Calculated properties

crystal	space group	case	theory	result	experimental value
S₈SrTiTl₅V	P2	-	r2SCAN+rVV10	volume per atom 26.4 Å³/atom	-
Ag₅InSn	C2/c	(310)-oriented surface	r2SCAN	surface energy γ 0.76 J m⁻²	-
molybdic oxide (MoO₃)	R3c	-	r2SCAN+U	calculated band gap 2.82 eV	MoO3 (orthorhombic alpha-MoO3, Pnma): band gap 3.2 eV
metaboric acid (HBO₂)	P1	-	a learned potential, harmonic, on a structure that the potential relaxed and DFT didn't	minimum optical mode frequency at Γ from a machine-learning force field (MLFF, imaginary modes negative) 171 cm-1; highest Γ-point phonon frequency without LO-TO splitting (machine-learning potential) 3486 cm-1; lowest phonon frequency at cell-doubling wavevectors from a machine-learning potential (negative if imaginary) 93 cm-1; imaginary soft-mode frequency from an ML potential (most negative value, 0 if none) 0 cm-1; maximum phonon frequency (machine-learning potential) 3549 cm-1; average phonon frequency from a machine-learning interatomic potential 952 cm-1	-